Q: What does DFT-PBEsol give for the (100) facet of Mn1 Na1 P1 (P4/nmm, #129) (thickness t = 7.4 Å)?
A: The work function φ is 3.3 eV.

Task: estimate the HSE06@PBE result for the (11-20) facet of ilmenite LiNbO3 (thickness t = 5.2 Å).
Answer: calculated VBM–CBM gap 5.7 eV
In the lab, bulk LiNbO3 (R3c) shows a band gap of 3.76 eV (powder, diffuse reflectance).

Task: estimate the DFT-PBEsol result for a (010) film of CoB (about 11 Å thick, with P for the outermost B).
Answer: N(E) within ~0.2 eV of EF 0.752 states/eV per atom

Task: estimate the HSEsol result for the (010) surface of In2GaSb2As (Cm) (9.0 Å film).
Answer: calculated VBM–CBM gap 1.3 eV

Q: What does DFT-PBE give for the (110) facet of B19 MoIr (thickness t = 10.6 Å)?
A: The average nearest-neighbor distance is 2.637 Å, the extent of the slab's atomic coordinates along the surface normal is 9.156 Å and the separation of the closest pair of atoms is 2.560 Å.

Q: What does DFT-PBE give for the (010) facet of ordered Hf0.5Ti0.5Si2 (Amm2, #38) (thickness t = 3.6 Å)?
A: The work function φ is 4.5 eV.

Q: What does PET-MAD-S 1.6 (machine-learned potential) give for ordered Ge1.5Sn1.5N4 (P-6, #174)?
A: The formation enthalpy is 0.1 eV/atom.

Q: What does vdW-DF-C09 give for a vanadium substitutional on Si (site 2 of 2) in ordered Hf0.5Zr0.5SiO4 (Cm, #8) (V doping level: 12.5%)?
A: The net spin magnetic moment per cell is 1 μB and the largest local magnetic moment (spin contribution) is 0.921 μB.

Task: estimate the DFT-PBE result for a Co substitutional on Na (5-fold site) in Bi1 Na1 Se1 Te1 (P3m1, #156) (1/8 substitution).
Answer: calculated width of the largest electronic gap close to EF 0.305 eV and calculated highest occupied to lowest unoccupied eigenvalue gap 0.000 eV

Q: What does DFT-PBEsol give for the (110) facet of Nb1 P1 (I4_1md, #109) (thickness t = 5.9 Å)?
A: The average nearest-neighbor distance is 2.452 Å, the extent of the slab's atomic coordinates along the surface normal is 4.766 Å and the separation of the closest pair of atoms is 2.363 Å.

Q: What does DFT-PBE give for Bi1 Fe1 O6 Sc2 (R3, #146)?
A: The largest local magnetic moment (spin contribution) is 3.943 μB.

Q: What does DFT-PBE give for Fe substituting for Co in CoNiF4 (Cmmm) (1 in 4)?
A: The net spin magnetic moment per cell is 5.325 μB and the largest local magnetic moment (spin contribution) is 3.545 μB.

Q: What does SevenNet-0+D3(BJ) (machine-learned potential) give for In2AlAs2Sb (Imm2)?
A: The cell volume per atom is 29 Å³ per atom.

Task: estimate the DFT-PBEsol result for clinopyroxene MgGeO3.
Answer: separation of the closest pair of atoms 1.731 Å

Q: What does DFT-PBE give for a neutral vacancy on the Au sublattice (4-fold site) in CsAuBr3 perovskite (I4/mmm, #139) (30-site supercell)?
A: The avg. 1NN radial relaxation around the defect (+ outward, − inward) is 0.419 Å and the largest displacement of a host atom is 0.550 Å.

Task: estimate the DFT-PBE result for ordered InP0.25Sb0.75 (Pmm2, #25).
Answer: formation enthalpy -0.1 eV/atom

Q: What does DFT-PBEsol give for the (110) facet of Ag1 Sr1 Zn2 (P4/mmm, #123) (thickness t = 7.3 Å)?
A: The work function φ is 3.1 eV.

Task: estimate the PET-OMAD-S (machine-learned potential) result for Ir3Rh (C2/m).
Answer: cell volume per atom 14 Å³ per atom

Q: What does DFT-PBE give for a slab cut parallel to the (110) plane of O2 Si1 (approx. thickness 12 Å, S instead of the outermost O)?
A: The calculated VBM–CBM gap is 3.1 eV.

Q: What does DFT-r2SCAN give for CoNiPt6Si8 (Cm)?
A: The cell volume per atom is 14 Å³ per atom.

Task: estimate the PET-OMat-S (machine-learned potential) result for Fe2 Mo1 Ni2 (C2/m, #12).
Answer: cell volume per atom 12 Å³ per atom

Q: What does DFT-PBEsol give for a (110) film of Li2AgCd (about 9 Å thick, with Au for the outermost Ag)?
A: The work function φ is 3.8 eV.

Q: What does DFT-PBEsol give for F4 Pb1 Sr1 (R-3m, #166)?
A: The formation enthalpy is -3.2 eV/atom.

Q: What does DFT-PBE give for In substituting for Zn in MgZnO2 (R-3m) (under +1% of biaxial strain in the (0001) plane ({111} on the underlying cubic axes), 1 in 7)?
A: The substitutional energy is 1.7 eV.